Within r2SCAN+rVV10, potassium lead chloride (KPb₂Cl₅) [I4/mcm] is found to have a cell volume per atom of 26.8 Å³ per atom. When KPb2Cl5 (P21/c) is measured, the volume is 27.44 Å³/atom (diffraction).
Ho₂NiCuSb₂ (holmium nickel copper antimonide) [P-4m2] was studied in DFT-PBEsol, where its cell volume per atom equals 20.6 Å³ per atom.
Within r2SCAN+rVV10, intermetallic Nb₂Sn₅ [C2/m] is found to have a cell volume per atom of 22.9 Å³ per atom.
YAcS₃ (yttrium actinium sulfide) [Pnma] was studied in r2SCAN+rVV10, where its cell volume per atom equals 26.2 Å³ per atom.
BaAgScTe₃ (barium silver scandium telluride) [Cmcm] was studied in r2SCAN+rVV10, where its cell volume per atom equals 30.3 Å³ per atom.
Within r2SCAN+rVV10, AlHF₂ [P-1] is found to have a cell volume per atom of 9.8 Å³ per atom.
Within optB86b-vdW, Tl3GaS3 [C2/c] is found to have a cell volume per atom of 26.3 Å³ per atom.
brucite-type cadmium dihydroxide was studied in r2SCAN+rVV10, where its cell volume per atom equals 9.7 Å³ per atom. When Cd(OH)2 (Cm) is measured, the volume is 9.85 Å³/atom (diffraction).
BaMgGa2C6 [P6mm] was studied in DFT (r2SCAN), where its cell volume per atom equals 14.5 Å³ per atom.
Ag₂BeBr₄ (silver beryllium bromide) [Fd-3m] was studied in r2SCAN+rVV10, where its cell volume per atom equals 23.9 Å³ per atom.
CaPbHg₆Cl₁₈ (calcium lead mercury chloride) [C2] was studied in HSE06+D3, where its cell volume per atom equals 27.9 Å³ per atom.
Within DFT (r2SCAN), Mo₂AlB₂ (molybdenum aluminum boride) [P4/mbm] is found to have a cell volume per atom of 10.8 Å³ per atom.
Within DFT (r2SCAN), BaCaSn [Pnma] is found to have a cell volume per atom of 38.1 Å³ per atom.
thortveitite-type cadmium pyrovanadate was studied in DFT (r2SCAN), where its cell volume per atom equals 14.1 Å³ per atom. Experiment gives Cd2V2O7 (P-1) a volume of 12.79 Å³/atom (296 K, diffraction).
Within r2SCAN+rVV10, intermetallic TiVTc₂ [Fm-3m] is found to have a cell volume per atom of 14.0 Å³ per atom.
Within r2SCAN+rVV10, chalcopyrite zinc tin diarsenide is found to have a cell volume per atom of 25.0 Å³ per atom. As measured, it has a volume of 25.04 Å³/atom (diffraction).
Cu₄HgCdS₄ (copper mercury cadmium sulfide) [C2] was studied in DFT (r2SCAN), where its cell volume per atom equals 18.9 Å³ per atom.
Within r2SCAN+rVV10, ZnS [P4/nmm] is found to have a cell volume per atom of 19.2 Å³ per atom. When ZnS (8-layer polytype, P63mc) is measured, the volume is 19.71 Å³/atom (diffraction).
sodium pentafluoroantimonate (Na₂SbF₅) [P1] was studied in DFT (r2SCAN), where its cell volume per atom equals 15.1 Å³ per atom.
BaAuBi [F-43m] was studied in DFT-PBE, where its cell volume per atom equals 34.3 Å³ per atom. In the lab, BaAuBi (P63/mmc) shows a volume of 31.84 Å³/atom (diffraction).
Within r2SCAN+rVV10, TlGeS [P-3m1] is found to have a cell volume per atom of 27.4 Å³ per atom.
Within r2SCAN+rVV10, yttrium palladium bismuthide (YPdBi) [P4/nmm] is found to have a cell volume per atom of 23.8 Å³ per atom.
Within DFT (r2SCAN), lead molybdenum sulfide Chevrel phase is found to have a cell volume per atom of 19.2 Å³ per atom. Experiment gives PbMo6S8 (R-3) a volume of 18.63 Å³/atom (diffraction).
intermetallic Ba₃Cu₂Au₂ [Imm2] was studied in DFT-PBE, where its cell volume per atom equals 31.1 Å³ per atom.
Within r2SCAN+rVV10, delta-yttrium(II) hydride is found to have a cell volume per atom of 11.6 Å³ per atom. In the lab, YH2 (Fm-3m) shows a volume of 11.71 Å³/atom (diffraction).
intermetallic SrLa₃ZnGa₅ [Amm2] was studied in DFT (r2SCAN), where its cell volume per atom equals 26.2 Å³ per atom.
Within DFT (r2SCAN), RbPbBiF₆ (rubidium lead bismuth fluoride) [Cmcm] is found to have a cell volume per atom of 17.5 Å³ per atom.
Within DFT (r2SCAN), Na5BrCl4 [I4/mmm] is found to have a cell volume per atom of 22.9 Å³ per atom.
AcOF [R-3m] was studied in r2SCAN+D4, where its cell volume per atom equals 17.5 Å³ per atom.
Within r2SCAN+rVV10, Cs₃Cu₃Nb₂Te₈ (cesium copper niobium telluride) [C2/c] is found to have a cell volume per atom of 34.4 Å³ per atom.
Within DFT (r2SCAN), intermetallic LuCu₂ [I4/mmm] is found to have a cell volume per atom of 16.3 Å³ per atom.
Within DFT (r2SCAN), La2RuSiAs [P4/nmm] is found to have a cell volume per atom of 25.5 Å³ per atom.